Simulation summary

- LaRu3SiSb in P-6m2, #187: PET-OMAD-S (machine-learned potential) lowest zone-centre optic mode frequency (negative when imaginary) 50.63 cm⁻¹
- CrOsHgZn in P4mm, at 8 GPa: PBE net magnetic moment μ 0.77 Bohr magnetons per atom
- alpha-Cs3Sb2Cl9 in P321, #150, at 6 GPa: LAK theoretical band-gap energy 2.21 eV [experimental value: Cs3Sb2Cl9 (P321) at ambient pressure: optical gap = 2.86 eV (single crystal, 295 K, UV-vis absorption edge)]
- Zr5C2N3 in R-3m, #166, (0001) in-plane biaxial strain of +2.4%: r2SCAN+rVV10 DOS within ~0.2 eV of E_F 0.235 states/eV per atom
- SbB3N4 in Amm2, #38: rVV10 mean atomic volume 13.6 Å3/atom
- MgAgFeF6 in P321, #150: PBE+U E_form -2.70 eV/atom
- Ga3SbN4 in Amm2, #38: MACE-MPA-0 (machine-learned potential) lowest zone-centre optic mode frequency (negative when imaginary) 23.38 cm⁻¹
- Ni4GeSn in P-6m2, at 7.5 GPa: PBEsol mean atomic volume 12.0 Å3/atom
- Pt6ZnAl in P4/mmm, #123: PBEsol (remark: doubtful: it includes the strain energy of another functional's geometry) E_form -0.54 eV/atom
- Co4AlGe in P-6m2, #187: LDA theoretical band-gap energy 0.00 eV
- ScAlO3 in C2/c: r2SCAN directionally averaged hole effective mass (harmonic mean) 0.942 m_e, relative energy vs. the R-3c polymorph -0.06 meV per atom
- NaCl-type BaS, at 1 GPa: MACE-MPA-0 (machine-learned potential) mean atomic volume 33.0 Å3/atom [experimental value: BaS (Fm-3m) at ambient pressure: volume = 32.58 Å³/atom (diffraction)]
- ordered PbS0.4Se0.6 in C2/m, #12: PBEsol (remark: doubtful: the gap is so narrow that the bands may be crossed or inverted) theoretical band-gap energy 0.11 eV
- CdInAlO4 in R3m, #160, (11-20) in-plane biaxial strain of -1.6%: revPBE+D3 average electron effective mass 0.24 m_e
- LiIn2Sn in Fm-3m, #225: PBE DOS within ~0.2 eV of E_F 0.645 states/eV per atom
- Mg4ReN4 in P-43m, #215, (001) in-plane biaxial strain of +3%: PBEsol net magnetic moment μ 0.20 Bohr magnetons per atom
- beta-quartz GeO2: PBE relative energy vs. the I-4m2 polymorph 58.25 meV per atom
- Li2ZrSeO6 in R3, #146: PET-OMat-S+D3(BJ) (machine-learned potential) (remark: without LO-TO splitting) ω_max(Γ) 780 cm⁻¹
- CuAu-ordered In0.5Ga0.5Sb: PBE (remark: without LO-TO splitting) ω_max(Γ) 195 cm⁻¹
- YSc2Ga2N5 in Imm2, #44, under uniaxial strain of -1.6% in the [001] direction: PET-OMAD-S+D3(BJ) (machine-learned potential) mean atomic volume 10.9 Å3/atom
- gamma-CuBr, +3% (001) biaxial strain, out-of-plane dimension fixed: rev-vdW-DF2 (remark: doubtful: the gap is so narrow that the bands may be crossed or inverted) theoretical smallest direct gap 0.107 eV [experimental value: unstrained CuBr (γ, cubic, F-43m): band gap = 3.08 eV (direct, at low temperature)]
- MoZrN2 in P-6m2: PBEsol mean atomic volume 10.7 Å3/atom
- Ni3Sn3Si in Cm, #8: PET-OMat-S (machine-learned potential) mean atomic volume 16.8 Å3/atom
- CdZnO2 in Cm: PET-MAD-S 1.6 (machine-learned potential) mean atomic volume 13.8 Å3/atom
- wurtzite GaAs: r2SCAN aggregate compressional wave velocity V_P 5.059 km/s, polycrystalline shear wave velocity 2.976 km/s, Debye characteristic temperature from elastic data 346.5 K [experimental value: GaAs (F-43m): longitudinal speed of sound = 5.24 km/s, transverse speed of sound = 3.35 km/s (single crystal, 300 K, piezoelectrically active shear mode), Debye temperature = 360 K (effective value at 300 K)]
- AlGa2N3 in P3m1, #156: MACE-MPA-0 (machine-learned potential) (remark: doubtful: it includes the strain energy of another functional's geometry) E_form -0.57 eV/atom
- YAlO3 in Cc, #9: MACE-MPA-0 (machine-learned potential) E_form -3.35 eV/atom [experimental value: YAlO3 (perovskite, Pnma): formation enthalpy = -1813.4 kJ/mol (298 K)]
- La2FeMnO6 in Fm-3m, #225: HSE06 net magnetic moment μ 0.70 Bohr magnetons per atom
- TiSi2O6 in C222, at 4 GPa: PBE (remark: doubtful) average electron effective mass 2.89 m_e
- PtNi2Al3 in Fmm2, #42, under uniaxial strain of +1.2% in the [100] direction: EAM (force field) strain energy E_s 0.736 meV per atom, axial stress under uniaxial loading (tensile positive) 1.318 GPa
- Na6AsBi in P-6m2, #187: PW91 mean atomic volume 28.9 Å3/atom
- ordered In0.6Al0.4P in R3m, #160, (0001) in-plane biaxial strain of +2.4%: GFN1-xTB (tight binding) mean atomic volume 25.0 Å3/atom